According to r2SCAN, neutral antisite Sn on the Cd sublattice in CdSnBi2 (space group I-42d) (32-atom supercell) has a N(E) within ~0.4 eV of E_F of 0.208 states/eV per atom.

According to MS-B86bl, BaNi3P2 (space group C2/m) has a N(E) within ~0.4 eV of E_F of 0.653 states/eV per atom.

According to WC, Si-site Ag in tetragonal diplatinum silicide (substituted fraction x = 1/8) (remark: doubtful: it includes the strain energy of another functional's geometry) has a substitution energy of 3.4 eV.

At the MACE-MPA-0 (machine-learned potential) level, Gd2Pd6In (space group P-3m1) shows an atomic volume of 20 Å3/atom.

According to MACE-MPA-0 (machine-learned potential), the (11-20) surface plane of InAsF6 (space group R-3) (t_film = 7.6 Å) (remark: doubtful) has a surface energy γ of 0.1 J m⁻².

At the PBEsol level, Te-site Br in ScTeS (space group Cmcm) (substituted fraction x = 1/12) shows a substitution energy of -0.9 eV.

According to PBEsol, Cs4PtO4 (space group I4/m) has a K_0 of 23 GPa.

According to HSE06, MgZn2O3 (space group P3m1) has a calculated width of the largest electronic gap close to E_F of 2.952 eV and a calculated HOMO-LUMO energy gap ΔE_HL of 2.952 eV. Measurements on MgZn2O3 (alloy, P63mc) find a band gap of 3.99 eV (film, optical transmission).

According to PBEsol, the (100) surface plane of MnPtCu2 (space group I4/mmm) (t_film = 5.5 Å) has a calculated VBM–CBM gap of 0.0 eV.

According to PET-MAD-S 1.6 (machine-learned potential), Cs2Sr2STe2 (space group C2/m) has a K_0 of 15 GPa.

At the EAM (force field) level, TiPd5Cu2 (space group I4/mmm) shows a C44 of 67.68 GPa, a VRH Poisson's ratio of 0.386, a polycrystalline longitudinal sound velocity of 4.405 km/s, a polycrystalline shear wave velocity of 1.899 km/s and a Debye temperature from elastic constants of 261.3 K.

At the HSE06 level, Sn-site Sb (next to 1 Ge, 1 Si and 2 Sn) in SnGe2Si4 (space group P1) (substituted fraction x = 1/4) shows a substitution energy of 0.5 eV.

According to mTASK, neutral antisite Se on the Sn sublattice in SnGe4S2Se3 (space group R3m) (40-atom supercell) has a calculated width of the largest electronic gap close to E_F of 0.369 eV and a calculated HOMO-LUMO energy gap ΔE_HL of 0.000 eV.

According to PBEsol, Ti-site W (site 3 of 3) in MgTi5N6 (space group C2/m) (substituted fraction x = 1/15) has a substitution energy of 3.1 eV.

According to PBEsol, the (11-20) surface plane of rosiaite-type manganese antimonate (t_film = 10.4 Å) has a total magnetic moment per atom of 0.5 μ_B/atom.

According to optB88-vdW, neutral antisite Ge on the Ir sublattice (site 1 of 3) in La2Ir4ZnGe3 (space group P-4m2) (30-atom supercell) has a N(E) within ~0.4 eV of E_F of 0.560 states/eV per atom.

At the HSE06 level, InGaF6 (space group R-3) shows a calculated minimum direct energy gap of 6.909 eV.

At the WC level, CsAuZnTe2 (space group Cmme) shows a Hill-averaged shear modulus G_H of 5.66 GPa, a modulus of elasticity (Hill average) of 15.66 GPa and a VRH Poisson's ratio of 0.383.

At the rVV10 level, YTa7Se4 (space group Amm2) (middle dopant–dopant configuration) shows a N(E) within ~0.4 eV of E_F of 0.645 states/eV per atom.

According to rMS-RPBEl, Li-site Zn (4-fold site) in K2Li3I5 (space group C2/m) (substituted fraction x = 1/9) (remark: doubtful: it includes the strain energy of another functional's geometry) has a substitution energy of 3.1 eV.

According to LDA, the (110) surface of HfTi2Sb (space group Cmcm) (7.6 Å film) (remark: doubtful: it includes the strain energy of another functional's geometry) has a surface energy γ of 2.3 J m⁻².

According to PBEsol, PbSnSSe (space group R-3m) has a C44 of 50.71 GPa, a VRH Poisson's ratio of 0.263, a polycrystalline longitudinal sound velocity of 3.784 km/s, a polycrystalline shear wave velocity of 2.146 km/s and a Debye temperature from elastic constants of 239.9 K.

According to r²SCAN+SOC, the (11-20) surface of Zr2ZnN (space group R-3m) (4.9 Å film) has a work function of 3.5 eV.

At the PBEsol level, Sr2In2O5 (space group C2/m) shows a Hill-averaged shear modulus G_H of 48.96 GPa, a modulus of elasticity (Hill average) of 129.5 GPa, a VRH Poisson's ratio of 0.323, a polycrystalline longitudinal sound velocity of 5.537 km/s and a polycrystalline shear wave velocity of 2.834 km/s.

At the N12 level, Se-site S in NiCo2Se4 (space group I41/amd) (substituted fraction x = 1/16) (remark: doubtful: it includes the strain energy of another functional's geometry) shows a substitution energy of -0.1 eV.

At the r2SCAN level, a neutral Cd-site vacancy (site 1 of 4) in Cd4SnS4Se (space group R3m) (30-atom simulation cell, with respect to the elemental phases) shows a defect formation enthalpy ΔH_f of 1.2 eV.

At the HSEsol level, Ti8Al2CN3O2 (space group Cm) (remark: doubtful: it includes the strain energy of another functional's geometry) shows a ΔH_mix relative to Ti4AlC2O (P-6m2) and Ti4AlN2O (P-6m2) of -15.40 meV per atom.

At the r2SCAN level, a neutral P-site vacancy (site 2 of 7) in In7AlP7As (space group Pm) (32-atom supercell) shows a calculated HOMO-LUMO energy gap ΔE_HL of 0.000 eV.

At the HSE06 level, the (110) surface of HfWO4 (space group I41md) (9.6 Å film) shows a calculated VBM–CBM gap of 0.3 eV.

According to WC, the (101) surface plane of Mg2GeSe4 (space group I-42m) (t_film = 15.7 Å) has an ionization energy of 6.1 eV.

At the LDA level, a two-dimensional structure of Hf4ZrS4Se6 (space group Cm) (1L nanosheet) (remark: doubtful: it includes the strain energy of another functional's geometry) shows an enthalpy of formation of -1.4 eV/atom.

At the PBEsol level, Au4C6Se3S3 (space group P1) (remark: doubtful: the gap is so narrow that the bands may be inverted) shows an effective mass of electrons of 0.22 mₑ.